DFT results

| Crystal | Space group | System | Theory | Remark | Result | observed |
|---|---|---|---|---|---|---|
| SrTl2SnCl6 | R3, rhombohedral | neutral thallium vacancy (site 2 of 2), 30-atom supercell | GW (G0W0 from r2SCAN) | - | computed maximum gap around the Fermi energy 2.367 eV; computed HOMO-LUMO gap 1.986 eV | - |
| Sr2FeTaO6 | Fm-3m | P substituting for O, 1 in 24 | r2SCANh | not the ground state | computed maximum gap around the Fermi energy 1.233 eV; computed HOMO-LUMO gap 1.233 eV; net spin magnetic moment per cell 19 μ_B; max. atomic spin moment ms 4.139 μ_B | Sr2FeTaO6 (alloy, Pnma): band gap 2.08 eV (nanostructure, diffuse reflectance) |